DFT results

## hafnium(IV) silicate [Cmc21]
MACE-MPA-0+D3(BJ) (machine-learned potential) results
formation enthalpy: -3.1 eV/atom
measured: HfSiO4 (hafnon (zircon structure), I41/amd): formation enthalpy = -2050.6 kJ/mol (298 K, drop solution calorimetry)

## I2 Se16 Ta3 V1 [F222]
PBEsol results
formation enthalpy: -0.5 eV/atom

## As2 Au1 Mn1 Sr1 [I-4m2]
SevenNet-0 (machine-learned potential) results
formation enthalpy: -0.5 eV/atom

## Ga1 N3 Sc1 Y1 [Cm]
PET-OMAD-S (machine-learned potential) results
formation enthalpy: -1.3 eV/atom

## Eu3 Fe1 Ga3 Ho5 [P63mc]
PBE+U results
formation enthalpy: -0.2 eV/atom

## Ge1 O8 Si3 [P2/m]
RPBE results
remark: doubtful: it includes the strain energy of another functional's geometry
formation enthalpy: -2.0 eV/atom

## Nb3ZrO8 [Pmm2]
PBEsol results
formation enthalpy: -2.7 eV/atom

## In1 N2 Sc1 [C2/m]
PBE results
remark: doubtful: it includes the strain energy of another functional's geometry
formation enthalpy: -0.8 eV/atom

## γ-trigermanium tetranitride
PW91 results
formation enthalpy: 0.1 eV/atom
measured: Ge3N4 (phase not stated): formation enthalpy = -0.0967 eV/atom (298 K)

## Co3 Ge1 Pd1 Si3 [R3]
PW91 results
remark: doubtful: it includes the strain energy of another functional's geometry
formation enthalpy: -0.3 eV/atom

## C4 Si3 Ti1 [Cm]
PBEsol results
formation enthalpy: 0.3 eV/atom

## C2 Hf1 N2 Zr3 [Pmm2]
PET-OMat-S (machine-learned potential) results
formation enthalpy: -1.4 eV/atom

## Ag1 Ga1 O6 V2 [P4/mmm]
PBE results
remark: doubtful: it includes the strain energy of another functional's geometry
formation enthalpy: -1.7 eV/atom

## Ge3 Pd2 Pt4 [Amm2]
PET-OMat-S (machine-learned potential) results
formation enthalpy: -0.4 eV/atom

## Hg6 Mg1 Zr1 [P-6m2]
PET-OMat-S (machine-learned potential) results
formation enthalpy: 0.0 eV/atom

## indium tribromide, two-dimensional structure
rSCAN results
remark: doubtful: it includes the strain energy of another functional's geometry
formation enthalpy: -1.1 eV/atom

## Cs3LiGe4 [Pnma]
PET-OMat-S+D3(BJ) (machine-learned potential) results
formation enthalpy: -0.3 eV/atom

## Bi1 In2 Sb1 [P4mm]
LDA results
formation enthalpy: 0.0 eV/atom

## Cr4 Mg1 S8 [R3m]
LDA results
remark: doubtful: it includes the strain energy of another functional's geometry
formation enthalpy: -0.8 eV/atom

## Ag1 Ca1 Ni1 P2 [I-4m2]
MACE-MPA-0 (machine-learned potential) results
formation enthalpy: -0.5 eV/atom

## Cd2 Cu1 Ga1 Te4 [Cm]
MACE-MPA-0 (machine-learned potential) results
formation enthalpy: -0.4 eV/atom

## As1 Ga2 In3 P4 [R3m]
PBE+D3(BJ) results
remark: doubtful: it includes the strain energy of another functional's geometry
formation enthalpy: -0.2 eV/atom

## C3 Si2 Sn1 [Cm]
PET-OMat-S (machine-learned potential) results
formation enthalpy: 0.2 eV/atom

## CsCl-type rhodium aluminide
RPBE results
formation enthalpy: -1.1 eV/atom
measured: formation enthalpy = -212.7 kJ/mol (powder, direct synthesis calorimetry)

## C2 Nb1 P1 [P63mc]
r2SCAN results
remark: doubtful: it includes the strain energy of another functional's geometry
formation enthalpy: 0.3 eV/atom

## Mg2 O6 Si1 Zr1 [R3]
PBEsol results
remark: doubtful: it includes the strain energy of another functional's geometry
formation enthalpy: -2.9 eV/atom

## InGaAlAs3 [P3m1]
PW91 results
formation enthalpy: -0.4 eV/atom

## B4 N3 P1 [Imm2]
PBE+D3(BJ) results
formation enthalpy: -0.5 eV/atom

## Ga2 In1 O6 Sc1 [R3], ordered R3 structure with 50% unlike-atom pairs
LDA results
remark: doubtful: it includes the strain energy of another functional's geometry
formation enthalpy: -2.5 eV/atom

## gallium(III) antimonide [Cmcm]
PBE results
remark: doubtful: it includes the strain energy of another functional's geometry
formation enthalpy: 0.0 eV/atom
measured: GaSb (F-43m): formation enthalpy = -41.9 kJ/mol

## YScInN3 [Imm2]
SevenNet-0 (machine-learned potential) results
formation enthalpy: -1.1 eV/atom

## O2 Sr1 Zr1 [R3m]
TPSS results
remark: doubtful: it includes the strain energy of another functional's geometry
formation enthalpy: -2.4 eV/atom